Calculated properties

| compound | space group | system | method | remark | result | expt. |
|---|---|---|---|---|---|---|
| AlIrO4Zn | Imma | - | DFT-r2SCAN | - | B_0 203 GPa | - |
| rocksalt magnesium selenide | Fm-3m | - | an optimally tuned hybrid (PBE-based) | - | tuned short-range Fock exchange fraction α 36.7 %; Wannier function spread (tuning orbital) 2.38 Å² | - |
| Li5N4Ni | P4/m | - | a learned potential, on a structure that the potential relaxed and DFT didn't | - | equilibrium volume V_0 from ML force field relaxation only (no DFT relaxation) 7.68 A^3/atom; formation energy from a machine-learning potential on its own relaxed structure without DFT relaxation -0.233 eV per atom; ML-potential decomposition energy (negative if stable, structure relaxed by the potential and not by DFT) 106 meV atom⁻¹ | - |
| AuBe5Cu9S20Si5 | I-4 | - | DFT-r2SCAN | - | mean atomic volume 16.8 A^3/atom | - |
| dirhodium phosphide (Rh2P) | Fm-3m | - | DFT-r2SCAN | - | mean atomic volume 13.9 A^3/atom | volume 13.90 Å³/atom (diffraction) |
| HfO4Pb2 | P4_2/mbc | - | r2SCANh | without LO-TO splitting | highest-frequency Γ mode without LO–TO splitting 661 cm-1 | - |
| CuO4Pd3 | C222_1 | temperature: 300 | Boltzmann equation in PET-MAD, on a structure that the potential relaxed and DFT didn't | - | wave-like tunneling fraction of κ_L at 300 K from the Boltzmann transport equation with a machine learning potential 2.11 %; fraction of the scattering of heat-carrying phonons arising from four-phonon (4ph) processes at 300 K in a Boltzmann transport calculation with a machine learning interatomic potential (MLIP) 8.4 %; thermal-conductivity-weighted median phonon mean free path at 300 K from the BTE with a machine-learning interatomic potential 120.1 nm; lattice thermal conductivity along the a axis at 300 K from the Boltzmann transport equation with a machine learning interatomic potential 31.05 W/m-K; lattice thermal conductivity κ_b at 300 K from BTE calculations with an ML potential 29.53 W/m-K; lattice thermal conductivity along [001] at 300 K obtained by solving the BTE with MLIP force constants 35.37 W/m-K | - |
| H5Hf4N | R3m | - | DFT-r2SCAN | - | density ρ 12.24 g/cm3; E_hull (compound itself excluded from the hull) 9 meV atom⁻¹; energy of cohesion 5.00 eV per atom; total DOS at the Fermi energy 0.24 per eV per atom | - |
| HfSTe | C2/m | (100) facet | r2SCAN+rVV10 | - | E_vac − E_F 4.93 eV | - |
| Rb6Cr7Te10 | Amm2 | temperature: 300 | Boltzmann equation in r2SCAN | - | mean phonon Γ/ω (r2SCAN, 300 K) 5.1 %; proportion of the phonon thermal conductivity due to interband tunnelling at 300 K in r2SCAN 33 % | - |
| CoGa2Ru | Fm-3m | - | r2SCAN, with independent particles | - | film k at 193 nm 1.66; film refractive index at 193 nm 2.75; thickness giving an optical density (OD) of 3 at a wavelength of 193 nm 61 nm | - |
| Mg2SnAs2 | P-3m1 | carriers: holes | DFT-HSE06 | - | smallest principal hole effective mass (HSE06) 0.18 mₑ; HSE06 hole effective mass along the heaviest direction 0.20 mₑ; assured hole density-of-states effective mass (HSE06) 0.17 mₑ; valence-band N_v*K* at the HSE06 level 0.8; assured hole Fermi surface complexity factor (HSE06) 0.8; min[E_VB1(k) − E_VB2(k)] for the top two valence bands near the VBM (HSE06) 1.41 eV | - |
| Al2Bi5O12 | C2/m | - | DFT-r2SCAN | - | density ρ 8.57 g/cm3; E_hull (compound itself excluded from the hull) 76 meV atom⁻¹; energy of cohesion 4.44 eV per atom; total DOS at the Fermi energy 0.30 per eV per atom | - |
| Ca3O11Pb2Si3 | P3 | (11-20) facet | DFT-r2SCAN | may be polar | surface energy σ 0.95 J/m2 | - |
| chalcopyrite BCuSe2 | I-42d | wavelength: 412, thickness: 2000, diameter: 80, bias: 5, gap: HSE06, bands: semilocal | AMSET (on r2SCAN's bands) | - | electron mobility (μ_e) in the PD 486.0 cm²/Vs; photodiode hole mobility μ_h 386.1 cm²/Vs | - |
| KCuO2 | Cmcm | temperature: 300 | DFT-HSE06 | - | largest principal value of the lattice thermal conductivity tensor at 300 K (HSE06, phonon BTE) 14.94 W/m-K; directionally averaged lattice thermal conductivity κ_L of the isotopically pure crystal at 300 K from the HSE06 phonon BTE 6.63 W/m-K; 4ph share of the total scattering rate of heat-carrying phonons at 300 K (HSE06 phonon BTE) 15.9 %; phonon MFP at 50% of cumulative κ_L at 300 K from the HSE06 Boltzmann transport equation 8.2 nm; phonon thermal conductivity along a at 300 K from the BTE with HSE06 force constants 1.81 W/m-K; lattice thermal conductivity along the b axis at 300 K from the Boltzmann transport equation with HSE06 2.86 W/m-K | - |